Calculated properties

With MACE-MPA-0 (machine-learned potential), we obtain for In3SbSe2 (I4/mmm) (+2.4% strain along the [110] axis, no transverse cell relaxation) (remark: without LO-TO splitting) a top zone-centre optical mode of 127 cm-1. Calculations on C54 Al2Ru ((100) biaxial strain, ε = +1%) with rev-vdW-DF2 (remark: without LO-TO splitting) yield a top zone-centre optical mode of 447 cm-1. Calculations on Te2Zr (R-3m) with HSE06+D3(BJ) (remark: without LO-TO splitting) yield a top zone-centre optical mode of 234 cm-1. With DFT (PBEsol), we obtain for AuNiZn4 (P4/mmm) (in the unit cell of Pt4NiAu) (remark: without LO-TO splitting) a top zone-centre optical mode of 205 cm-1. Calculations on Ca3Zn (P-6m2) with MACE-MPA-0 (machine-learned potential) (remark: without LO-TO splitting) yield a top zone-centre optical mode of 151 cm-1. With DFT (r2SCAN), we obtain for At5Cs2Li3 (C2/m) (remark: without LO-TO splitting) a top zone-centre optical mode of 287 cm-1. With SevenNet-l3i5 (machine-learned potential), we obtain for CsHF2 (R-3m) (remark: without LO-TO splitting) a top zone-centre optical mode of 1220 cm-1. With hybrid DFT (HSE06), we obtain for Al2GeS (I-42d) (-1.5% biaxial strain in the (110) plane) (remark: without LO-TO splitting) a top zone-centre optical mode of 408 cm-1. Calculations on AlFeMnW (F-43m) ((001) biaxial strain, ε = +1%) with DFT (PBEsol) (remark: without LO-TO splitting) yield a top zone-centre optical mode of 359 cm-1. With DFT (PBEsol), we obtain for rock-salt NaBr (Fm-3m) (+3.38% shear strain between [110] and [001]) (remark: without LO-TO splitting) a top zone-centre optical mode of 140 cm-1. In experiments on NaBr (Fm-3m), the highest zone-centre phonon is 135 cm⁻¹ (film, far-infrared transmission). Calculations on BeCd4S2Se3 (R3m) with DFT (PBEsol) (remark: without LO-TO splitting) yield a top zone-centre optical mode of 540 cm-1. With PET-MAD-S 1.6 (machine-learned potential), we obtain for CNVW3 (Imm2) ((010) biaxial strain, ε = +1.5%) (remark: without LO-TO splitting) a top zone-centre optical mode of 695 cm-1. Calculations on HfTe6TiZr (P3m1) with r2SCAN+rVV10 (remark: without LO-TO splitting) yield a top zone-centre optical mode of 252 cm-1. With DFT (PBEsol), we obtain for Au2GePdSr (Imm2) (remark: without LO-TO splitting) a top zone-centre optical mode of 223 cm-1. Calculations on MnSiO3 (R-3) with rigid-ion Morse (force field) (remark: without LO-TO splitting) yield a top zone-centre optical mode of 903 cm-1. With PET-OMat-S (machine-learned potential), we obtain for BaSe3 (C2/m) (remark: without LO-TO splitting) a top zone-centre optical mode of 167 cm-1. Calculations on Au2GeTe4Zn (I-4) with DFT (PBEsol) (remark: without LO-TO splitting) yield a top zone-centre optical mode of 206 cm-1. With MACE-MPA-0 (machine-learned potential), we obtain for CaPb2SnTe4 (P4/mmm) (remark: without LO-TO splitting) a top zone-centre optical mode of 140 cm-1. With hybrid DFT (HSE06), we obtain for Al2CuNiPt2Ti2 (P-4m2) (remark: without LO-TO splitting) a top zone-centre optical mode of 344 cm-1. With DFT-LDA, we obtain for CsO2Rb (Imm2) (remark: without LO-TO splitting) a top zone-centre optical mode of 856 cm-1. With DFT (PBEsol), we obtain for HfO4Sn (Pmn21) (remark: without LO-TO splitting) a top zone-centre optical mode of 668 cm-1. Calculations on AcHgO6I (P312) (-1.5% biaxial strain in the (0001) plane) with r2SCAN+D3(BJ) (remark: without LO-TO splitting) yield a top zone-centre optical mode of 723 cm-1. With DFT (r2SCAN), we obtain for BrF2Rb (P63/mmc) (under +1.5% shear between [0001] and [1-100]) (remark: without LO-TO splitting) a top zone-centre optical mode of 503 cm-1. Calculations on Br2ILi (P63/mmc) with BEEF-vdW (remark: without LO-TO splitting) yield a top zone-centre optical mode of 408 cm-1. With DFT (PBEsol), we obtain for C6Si2VW3 (P3m1) (remark: without LO-TO splitting) a top zone-centre optical mode of 769 cm-1. Calculations on O4Ru (C2/c) with MACE-MPA-0+D3(BJ) (machine-learned potential) (remark: without LO-TO splitting) yield a top zone-centre optical mode of 941 cm-1. With PET-MAD-S 1.6 (machine-learned potential), we obtain for N3YZr2 (I4/mmm) (remark: without LO-TO splitting) a top zone-centre optical mode of 507 cm-1. With DFT (PBEsol), we obtain for AgAuIn2S4 (I-4) (remark: without LO-TO splitting) a top zone-centre optical mode of 308 cm-1. Calculations on Ge2Y3 (R-3m) with BEEF-vdW (remark: without LO-TO splitting) yield a top zone-centre optical mode of 193 cm-1. With DFT-LDA, we obtain for tetragonal GeO2 (-1% uniaxial deformation along [110]) (remark: without LO-TO splitting) a top zone-centre optical mode of 854 cm-1. Experimentally, unstrained GeO2 (rutile-type, P42/mnm) has a highest zone-centre phonon of 873 cm⁻¹ (300 K, micro-Raman spectroscopy). Calculations on h-BN (under +3.6% shear between [11-20] and [0001]) with GFN1-xTB (tight binding) (remark: doubtful: differences from other cells or methods may come from unequal k-meshes, smearings or other settings; without LO-TO splitting) yield a top zone-centre optical mode of 1254 cm-1. When unstrained BN (hexagonal, P63/mmc) is measured, the highest zone-centre phonon is 1370 cm⁻¹ (Lorentz oscillator parameters from literature infrared data). Calculations on CuBiSe2 (R3m) with PET-OMat-S (machine-learned potential) (remark: without LO-TO splitting) yield a top zone-centre optical mode of 204 cm-1.